| Compound | Space group | Case | experiment | Theory | Remark | Result |
|---|---|---|---|---|---|---|
| Ag2AsGaO4 | P-3m1 | on the lattice of Ag2InGaO4 | - | GGA-PBEsol | without LO-TO splitting | highest phonon wavenumber at q = 0 (without LO–TO splitting) 644 1/cm |
| V3Cu2 | I4/mmm | - | - | HISS | - | theoretical band gap E<sub>g</sub> 0.00 eV |
| Fr<sub>2</sub>KYCl<sub>6</sub> | Fm-3m | - | - | LDA+SOC | - | Voigt-Reuss-Hill Poisson ratio ν<sub>VRH</sub> 0.323; longitudinal sound velocity v<sub>l</sub> (polycrystalline) 3.021 km/s; isotropic aggregate V<sub>S</sub> 1.545 km/s; Debye characteristic temperature from elastic data 162.4 K |
| Cu<sub>3</sub>Sc<sub>3</sub>SiSe<sub>8</sub> | P-4 | -1.2% biaxial strain in the (001) plane | - | r²SCAN | - | lowest q = 0 optical phonon frequency ν<sub>opt</sub> (minus sign if imaginary) 36.37 1/cm |
| NbB2 | I41/amd | - | NbB2 (hexagonal, P6/mmm): density = 6.98 g/cm³ | r²SCAN | - | ρ<sub>calc</sub> 6.882 g/cm^3; average nearest-neighbor distance ⟨d<sub>NN</sub>⟩ 1.996 Å; a-axis lattice constant 3.203 Å; unit-cell edge length c 10.78 Å; mean Nb-site bond distance (CN = 12) 2.426 Å |
| MgHg4Se4Te | I-4m2 | +2.4% biaxial strain in the (001) plane | - | GGA-PBEsol | without LO-TO splitting | highest phonon wavenumber at q = 0 (without LO–TO splitting) 269 1/cm |
| Hf<sub>2</sub>ZrTi<sub>3</sub>N<sub>6</sub> | C2/m | - | - | WC | doubtful: it includes the strain energy of another functional's geometry | mixing energy relative to HfTiN<sub>2</sub> and ZrTiN<sub>2</sub> in the R-3m structure -0.312 meV/atom |
| Ba<sub>3</sub>SSe<sub>2</sub> | P-3m1 | - | - | LDA | - | C13 34.82 GPa; C33 68.16 GPa; C44 36.86 GPa; Voigt-Reuss-Hill Poisson ratio ν<sub>VRH</sub> 0.265; longitudinal sound velocity v<sub>l</sub> (polycrystalline) 3.998 km/s; isotropic aggregate V<sub>S</sub> 2.261 km/s |
| Ti<sub>2</sub>Se | P6<sub>3</sub>/mmc | - | Ti2Se (Pnnm): volume = 16.46 Å³/atom (diffraction) | HSE | - | average volume per atom 17.2 Å^3/atom |
| ScCo<sub>3</sub>B<sub>2</sub> | P6/mmm | +1% uniaxial strain along [11-20] | unstrained ScCo3B2 (P6/mmm): volume = 10.27 Å³/atom (diffraction) | HSE | - | average volume per atom 10.0 Å^3/atom |
| V<sub>3</sub>TiC<sub>2</sub>Ge<sub>2</sub> | P3m1 | - | - | vdW-DF2 | - | E<sub>f</sub> -0.45 eV/atom |
| Nb<sub>4</sub>Pt | Fmmm | on the lattice of Nb4Ni | - | r2SCAN+rVV10 | - | D(E) averaged from about 0.2 eV below to about 0.2 eV above E<sub>F</sub> 0.937 states/eV per atom |
| Zr<sub>2</sub>CuSn | P4/mmm | - | - | GGA-PBEsol | - | E<sub>f</sub> -0.35 eV/atom |
| Mg<sub>2</sub>Mn<sub>2</sub>SeTe<sub>3</sub> | P-4m2 | - | - | LDA | not the ground state | E<sub>f</sub> -0.40 eV/atom |
| Cd<sub>3</sub>HgS<sub>3</sub>Se | R3m | - | - | PET-OMat-S (machine-learned potential) | - | C44 14.16 GPa; Voigt-Reuss-Hill Poisson ratio ν<sub>VRH</sub> 0.351; longitudinal sound velocity v<sub>l</sub> (polycrystalline) 3.632 km/s; isotropic aggregate V<sub>S</sub> 1.739 km/s; Debye characteristic temperature from elastic data 193.5 K |
| PbCl<sub>4</sub> | I-42m | - | - | PET-OMat-S+D3(BJ) (machine-learned potential) | - | lowest q = 0 optical phonon frequency ν<sub>opt</sub> (minus sign if imaginary) 47.82 1/cm |
| FeIr<sub>2</sub>Rh | I-4m2 | at 4 GPa | - | mBEEF | - | magnetization M 0.86 Bohr magnetons per atom |
| Sr<sub>2</sub>GaSi<sub>3</sub> | Pmm2 | - | - | r²SCAN | - | D(E) averaged from about 0.2 eV below to about 0.2 eV above E<sub>F</sub> 0.407 states/eV per atom; direction-averaged Drude plasma frequency 4.372 eV; direction-averaged resistivity scaling figure of merit (ρ<sub>0λ</sub>) 18.04 10⁻¹⁶ Ω m² |
| InAl<sub>3</sub>P<sub>2</sub>Sb<sub>2</sub> | Cmm2 | - | - | PET-OMAD-S (machine-learned potential) | - | E<sub>f</sub> -0.23 eV/atom |
| MnCo2Al | Fm-3m | +1.6% biaxial strain in the (001) plane | unstrained MnCo2Al (Fm-3m): saturation moment per atom = 1 μB | r2SCAN+rVV10 | - | magnetization M 1.04 Bohr magnetons per atom |
| ordered Ta<sub>5</sub>Mo<sub>0.5</sub>W<sub>0.5</sub> | C2/m | -1.5% biaxial strain in the (001) plane | - | HSE | - | D(E) averaged from about 0.4 eV below to about 0.4 eV above E<sub>F</sub> 0.891 states/eV per atom; energy relative to the unstrained structure 6.858 meV/atom; average in-plane normal stress (+ tensile, − compressive) -4.312 GPa |
| SrAl<sub>2</sub>S<sub>4</sub> | I422 | +0.8% biaxial strain in the (110) plane | - | r2SCAN+D3(BJ) | - | theoretical minimum direct band gap 4.385 eV |
| KSe | P63/mmc | on the lattice of KTe | - | HSE | - | lowest q = 0 optical phonon frequency ν<sub>opt</sub> (minus sign if imaginary) 20.83 1/cm |
| MnCoNi<sub>4</sub> | Pmmm | - | - | PBEsol+DMFT | - | largest lasting magnetic moment of any d shell in the paramagnetic regime 3.343 μB; largest instantaneous d-electron local moment 3.549 μB |